Simulation summary

Within MS2, a 2D sheet of ReSe₄V is found to have an ionization energy of 5.3 eV.
Within DFT (PBEsol), a (001)-oriented surface of FeSi-type rhodium germanide (9.7 Å thick) is found to have a mean distance to the nearest neighbour of 2.481 Å, a distance between the film's outermost nuclei of 7.942 Å and a shortest distance between two atoms of 2.451 Å.
Within DFT-LDA, Li₅NaSb₂ in P3m1, #156 is found to have a longitudinal speed of sound in a polycrystal of 4.415 km/s, a transverse speed of sound in a polycrystal of 2.741 km/s and an elastic Debye temperature of 331.3 K.
Within DFT-LDA, a nitrogen atom occupying a carbon lattice site (6-fold site) in C₃Sc₄ in R-3m, #166 (8.33% N-doped) is found to have a lattice constant a of 3.675 Å, a lattice constant c of 27.11 Å, a mean distance from the doped site to its 6 nearest neighbours of 2.358 Å and a change in volume per atom of -0.838 %.
Within MACE-MPA-0 (machine-learned potential), MgTi2O4 in Cmcm is found to have a formation energy of -3.0 eV per atom.
A (010)-oriented surface of CHfN₂Ti₂ in Imm2, #44 (8.7 Å thick) was studied in BLYP, where its density of states within about 0.2 eV of the Fermi level equals 0.291 states/eV per atom.
Within DFT (PBEsol), a (010)-oriented surface of Cd₂HgSTe₂ in Imm2, #44 (4.5 Å thick) is found to have an electron affinity of 4.1 eV.
Within DFT-LDA, FeCoNi in P3m1 is found to have a density of states within about 0.2 eV of the Fermi level of 1.385 states/eV per atom, a mean Fermi velocity of 2.322 10⁵ m/s, a spin polarisation near the Fermi level of -45.55 % and a largest spin moment on one atom of 2.252 μB.
Within PET-OMat-S (machine-learned potential), a zinc atom occupying an indium lattice site in HgIn in R-3m, #166 (biaxial ε∥ = +2.4% on (0001), doping level 1/16) is found to have a substitution energy of 0.4 eV.
Br₂Cs₃H in P-6m2, #187 was studied in PET-OMat-S (machine-learned potential), where its volume equals 45 Å³ per atom.
A silicon atom occupying an arsenic lattice site in rock salt tin arsenide (substitution level 1/16) was studied in DFT (PBE), where its lattice constant a equals 5.797 Å, its mean distance from the doped site to its 6 nearest neighbours equals 2.844 Å and its change in volume per atom equals -0.612 %.
A (11-20)-oriented surface of As₄Ga₅Sb in R3m, #160 (6.2 Å thick) was studied in AM05, where its calculated smallest direct gap equals 0.492 eV.
As measured, ZrSe2 (P-3m1) has an ionisation energy of 6.12 eV (single crystal, (001) face, photoemission). A sheet of ZrSe2 in P63/mmc (1 layer) was studied in DFT-LDA, where its ionization energy equals 6.5 eV.
A (11-20)-oriented surface of rhombohedral bismuth (6.9 Å thick) was studied in DFT (PBE), where its mean distance to the nearest neighbour equals 2.951 Å, its distance between the film's outermost nuclei equals 4.298 Å and its shortest distance between two atoms equals 2.855 Å.
Within r2SCAN meta-GGA, neutral interstitial nitrogen in titanium aluminide in P-6m2, #187 (36-atom supercell) is found to have a density of states within about 0.4 eV of the Fermi level of 0.901 states/eV per atom.
Within DFT (PBEsol), an aluminum atom occupying a silicon lattice site (site 1 of 2) in CGe₃Si in R3m, #160 (substitution level 1/8) (remark: doubtful) is found to have a net spin moment of the cell of 0.299 μB and a largest spin moment on one atom of 0.015 μB.
Within DFT (PBEsol), TiCrC2 in R-3m is found to have a volume of 9 Å³ per atom.
A (001)-oriented surface of N₅Ti₄Zr in Immm, #71 (22.8 Å thick) was studied in optB88-vdW, where its work function equals 2.9 eV.
A molybdenum atom occupying a niobium lattice site in Ba₃Nb₂O₉Sr in P-3m1, #164 (substitution level 1/4) was studied in DFT (PBE), where its lattice constant a equals 5.998 Å, its lattice constant c equals 7.713 Å, its mean distance from the doped site to its 3 nearest neighbours equals 1.890 Å and its change in volume per atom equals -0.829 %.
A neutral oxygen interstitial in lanthanum dititanate in Cmc2₁, #36 (44-atom cell, μi = μi(pure element)) was studied in DFT (PBE) (remark: doubtful: it includes the strain energy of another functional's geometry), where its formation energy equals 1.4 eV.
Within DFT (PBEsol), an aluminum atom occupying a germanium lattice site in copper germanide in P-6m2, #187 (substitution level 1/9) is found to have a density of states within about 0.4 eV of the Fermi level of 0.330 states/eV per atom.
Experimentally, bulk AlN (2H, P63mc) has a band gap of 6.2 eV (direct). Within HSE06@PBE, a (10-10)-oriented surface of aluminum nitride (5.4 Å thick) is found to have a calculated band gap of 3.8 eV.
A (110)-oriented surface of beta-cobalt aluminide (10.1 Å thick) was studied in DFT (PBE), where its work function equals 4.9 eV.
Within PBE+D3(BJ), Al₃GaSe₃Te in Cm, #8 is found to have a mean distance from Al to its 4 nearest neighbours of 2.499 Å.